- ordered Mg0.5Hg0.5Te [Pmn2_1], under 1 GPa: OFR2 calculated band gap 0.87 eV
- Sc3InAl2N6 [P-3m1]: LDA calculated band gap 1.03 eV
- ordered Hf0.75Ti0.25N [I4/mmm]: r²SCAN calculated band gap 0.00 eV
- Ti4Ta4CrMo [P-1]: optPBE-vdW calculated band gap 0.00 eV
- GeBiSe3 [R-3]: HSE06+D3(BJ) calculated band gap 0.72 eV
- Ta2WTi [Fm-3m]: LDA (VWN) calculated band gap 0.00 eV
- LiGeSb [P6_3mc]: r2SCAN+SOC calculated band gap 0.00 eV
- ordered NaBr0.5Cl0.5 [P4/nmm], 4/4 SL: HSE06 calculated band gap 5.59 eV
- VMoSe4 [P-6m2]: HSE06 calculated band gap 0.31 eV
- ZrTiGeSi3 [C2]: HISS calculated band gap 0.00 eV
- ordered In0.6Al0.4As [R3m], under 2 GPa: PBEsol calculated band gap 0.36 eV
- BaSrPd2Si2Ge4 [Amm2]: HSE06 calculated band gap 0.00 eV
- Ga3TeSe2 [Cm]: HSE06+D3(BJ) calculated band gap 1.33 eV
- MnPdNi2 [C2/m]: HSE06 (remark: doubtful: it relaxed to a cell whose proportions differ from the given one's by over 8%) calculated band gap 0.00 eV
- MgCdHg3S5 [R3m]: LDA (remark: doubtful: the gap is so narrow that the bands may be crossed or inverted) calculated band gap 0.04 eV
- CaSe3 [Aea2], fixed CaS3 cell: r²SCAN calculated band gap 0.25 eV
- 2H-tungsten diselenide, under 3 GPa: HSE06+D3(BJ) calculated band gap 1.28 eV; vs experimental value: WSe2 (P63/mmc): band gap = 1.2 eV (n-type)
- AlB4N5 [I-4m2], ε_[110] = +2%, uniaxial: GW (G0W0@r2SCAN) calculated band gap 4.72 eV
- W2STe3 [Cm]: DD-PBE0 calculated band gap 0.66 eV
- CsBi2F7 [Cmmm], -0.75% uniaxial strain along [001]: PBEsol calculated band gap 3.68 eV
- ScInAl2N4 [C2/m], +2% equibiaxial strain in (001), other strain components zero: TPSSh calculated band gap 2.69 eV
- 1T-zirconium disulfide [P-3m1]: vdW-DF3-opt2 calculated band gap 0.65 eV; vs experimental value: band gap = 1.7 eV (1T)
- CsNaLiSb [R3m]: B3PW91 calculated band gap 1.15 eV
- LiCdPSe4 [I-4]: mBJ calculated band gap 2.54 eV